Computed values

Ba2CuHgO4 (P4/mmm), at 300 K
functional: DFT (r2SCAN)
κ_L along a: 4.2 W/(m·K)
lattice contribution to the b-axis thermal conductivity: 4.2 W/(m·K)
lattice thermal conductivity along the c axis: 2.7 W/(m·K)

monoclinic AlSeO₄F (No. 15), evaluated at temperature T = 600 K
functional: DFT (r2SCAN)
κ_L along a: 3.0 W/(m·K)
lattice contribution to the b-axis thermal conductivity: 3.0 W/(m·K)
lattice thermal conductivity along the c axis: 3.1 W/(m·K)

rhombohedral Mn₃CaCl₈ (No. 166), evaluated at temperature T = 300 K
functional: r²SCAN+U+rVV10
κ_L along a: 3.1 W/(m·K)
lattice contribution to the b-axis thermal conductivity: 3.1 W/(m·K)
lattice thermal conductivity along the c axis: 0.83 W/(m·K)

triclinic Dy₂CuS₂O₁₄Te₂ (No. 2), evaluated at temperature T = 300 K
functional: DFT (r2SCAN)
κ_L along a: 2.7 W/(m·K)
lattice contribution to the b-axis thermal conductivity: 1.9 W/(m·K)
lattice thermal conductivity along the c axis: 2.1 W/(m·K)

orthorhombic ErSeO₃Cl (No. 62), evaluated at temperature T = 300 K
functional: DFT (r2SCAN)
κ_L along a: 1.2 W/(m·K)
lattice contribution to the b-axis thermal conductivity: 3.7 W/(m·K)
lattice thermal conductivity along the c axis: 2.0 W/(m·K)

tetragonal CdSb₂ (No. 98), evaluated at temperature T = 600 K
functional: r²SCAN+rVV10
κ_L along a: 0.66 W/(m·K)
lattice contribution to the b-axis thermal conductivity: 0.66 W/(m·K)
lattice thermal conductivity along the c axis: 1.2 W/(m·K)

rhombohedral SnCaB₂S₆ (No. 148), evaluated at temperature T = 300 K
functional: DFT (r2SCAN)
κ_L along a: 2.7 W/(m·K)
lattice contribution to the b-axis thermal conductivity: 2.7 W/(m·K)
lattice thermal conductivity along the c axis: 2.0 W/(m·K)

Cu2ScAlO4 (P-3m1), at 300 K
functional: DFT (r2SCAN)
κ_L: 18 W/(m·K)
isotopically pure κ_ph: 18 W/(m·K)
κ_L at 100 nm grain size: 11 W/(m·K)
thermal diffusivity of the lattice: 6.5 mm²/s
heat capacity at constant volume (C_v): 2.77 MJ/(m³ K)
specific-heat-weighted anharmonic phonon linewidth in percent of frequency: 2.0

orthorhombic CrMgBO₄ (No. 62), evaluated at temperature T = 300 K
functional: r²SCAN+U
κ_L: 22 W/(m·K)
isotopically pure κ_ph: 22 W/(m·K)
κ_L at 100 nm grain size: 13 W/(m·K)
thermal diffusivity of the lattice: 7.7 mm²/s
heat capacity at constant volume (C_v): 2.83 MJ/(m³ K)
specific-heat-weighted anharmonic phonon linewidth in percent of frequency: 0.70

trigonal SrBa₂O₃ (No. 164), evaluated at temperature T = 300 K
functional: DFT (r2SCAN)
κ_L along a: 3.0 W/(m·K)
lattice contribution to the b-axis thermal conductivity: 3.0 W/(m·K)
lattice thermal conductivity along the c axis: 3.0 W/(m·K)

MoPO4 (Cmcm), at 300 K
functional: r²SCAN+U
κ_L along a: 32 W/(m·K)
lattice contribution to the b-axis thermal conductivity: 20 W/(m·K)
lattice thermal conductivity along the c axis: 25 W/(m·K)

Cd2GeAs4 (Pnma), at 600 K
functional: DFT (r2SCAN)
κ_L along a: 1.1 W/(m·K)
lattice contribution to the b-axis thermal conductivity: 1.8 W/(m·K)
lattice thermal conductivity along the c axis: 1.4 W/(m·K)

tetragonal CuSrO₂, evaluated at temperature T = 300 K
functional: DFT (r2SCAN)
κ_L: 9.9 W/(m·K)
isotopically pure κ_ph: 10 W/(m·K)
κ_L at 100 nm grain size: 7.0 W/(m·K)
thermal diffusivity of the lattice: 3.7 mm²/s
heat capacity at constant volume (C_v): 2.71 MJ/(m³ K)
specific-heat-weighted anharmonic phonon linewidth in percent of frequency: 2.4

orthorhombic GaMgYS₄ (No. 74), evaluated at temperature T = 300 K
functional: DFT (r2SCAN)
κ_L along a: 6.0 W/(m·K)
lattice contribution to the b-axis thermal conductivity: 6.4 W/(m·K)
lattice thermal conductivity along the c axis: 5.3 W/(m·K)

tetragonal Cu₂BiNaF₈ (No. 97), evaluated at temperature T = 300 K
functional: DFT (r2SCAN)
κ_L: 1.4 W/(m·K)
isotopically pure κ_ph: 1.4 W/(m·K)
κ_L at 100 nm grain size: 1.3 W/(m·K)
thermal diffusivity of the lattice: 0.50 mm²/s
heat capacity at constant volume (C_v): 2.83 MJ/(m³ K)
specific-heat-weighted anharmonic phonon linewidth in percent of frequency: 6.3

TaO2I (Cmcm), at 300 K
functional: r²SCAN+rVV10
κ_L along a: 20 W/(m·K)
lattice contribution to the b-axis thermal conductivity: 1.3 W/(m·K)
lattice thermal conductivity along the c axis: 16 W/(m·K)

LaPS (Pnma), at 600 K
functional: DFT (r2SCAN)
remark: metallic, and in good metals electrons carry most of the heat; the lattice part leaves out scattering by electrons, so may be too high
κ_L: 3.2 W/(m·K)
isotopically pure κ_ph: 3.3 W/(m·K)
κ_L at 100 nm grain size: 2.6 W/(m·K)
thermal diffusivity of the lattice: 1.8 mm²/s
heat capacity at constant volume (C_v): 1.77 MJ/(m³ K)
specific-heat-weighted anharmonic phonon linewidth in percent of frequency: 2.8

TiAl3-type Pt₃V, evaluated at temperature T = 600 K
functional: DFT (r2SCAN)
remark: metallic, and in good metals electrons carry most of the heat; the lattice part leaves out scattering by electrons, so may be too high
κ_L along a: 3.0 W/(m·K)
lattice contribution to the b-axis thermal conductivity: 3.0 W/(m·K)
lattice thermal conductivity along the c axis: 2.8 W/(m·K)

tetragonal Al₃AgAs₂Se₂ (No. 115), evaluated at temperature T = 600 K
functional: DFT (r2SCAN)
κ_L: 1.2 W/(m·K)
isotopically pure κ_ph: 1.2 W/(m·K)
κ_L at 100 nm grain size: 1.1 W/(m·K)
thermal diffusivity of the lattice: 0.73 mm²/s
heat capacity at constant volume (C_v): 1.70 MJ/(m³ K)
specific-heat-weighted anharmonic phonon linewidth in percent of frequency: 6.0

rhombohedral strontium hafnate (No. 148), evaluated at temperature T = 300 K
functional: DFT (r2SCAN)
κ_L: 7.7 W/(m·K)
isotopically pure κ_ph: 7.7 W/(m·K)
κ_L at 100 nm grain size: 4.4 W/(m·K)
thermal diffusivity of the lattice: 3.4 mm²/s
heat capacity at constant volume (C_v): 2.26 MJ/(m³ K)
specific-heat-weighted anharmonic phonon linewidth in percent of frequency: 2.0
measured: SrHfO3 (perovskite): thermal conductivity = 5.2 W/(m K) (polycrystal, 298 K, corrected to 100% theoretical density)

monoclinic manganese(III) phosphate (No. 15), evaluated at temperature T = 600 K
functional: r²SCAN+U
κ_L: 4.6 W/(m·K)
isotopically pure κ_ph: 4.6 W/(m·K)
κ_L at 100 nm grain size: 3.7 W/(m·K)
thermal diffusivity of the lattice: 1.4 mm²/s
heat capacity at constant volume (C_v): 3.25 MJ/(m³ K)
specific-heat-weighted anharmonic phonon linewidth in percent of frequency: 3.4

hexagonal Al₂AuAgO₄ (No. 187), evaluated at temperature T = 600 K
functional: DFT (r2SCAN)
κ_L: 16 W/(m·K)
isotopically pure κ_ph: 16 W/(m·K)
κ_L at 100 nm grain size: 12 W/(m·K)
thermal diffusivity of the lattice: 4.5 mm²/s
heat capacity at constant volume (C_v): 3.43 MJ/(m³ K)
specific-heat-weighted anharmonic phonon linewidth in percent of frequency: 2.0

orthorhombic vanadium dioxide (No. 61), evaluated at temperature T = 300 K
functional: r²SCAN+U
remark: These force constants put the top of the spectrum at 813 cm⁻¹, where frozen waves give 856, so the fit is doubtful
κ_L along a: 13 W/(m·K)
lattice contribution to the b-axis thermal conductivity: 12 W/(m·K)
lattice thermal conductivity along the c axis: 14 W/(m·K)
measured: VO2 (P21/c): thermal conductivity = 3.5 W/(m K) (polycrystal, 99% dense, 295 K, laser flash)

rhombohedral CdMgSeS (No. 160), evaluated at temperature T = 300 K
functional: r²SCAN+rVV10
κ_L: 8.5 W/(m·K)
isotopically pure κ_ph: 8.7 W/(m·K)
κ_L at 100 nm grain size: 5.3 W/(m·K)
thermal diffusivity of the lattice: 5.6 mm²/s
heat capacity at constant volume (C_v): 1.51 MJ/(m³ K)
specific-heat-weighted anharmonic phonon linewidth in percent of frequency: 1.5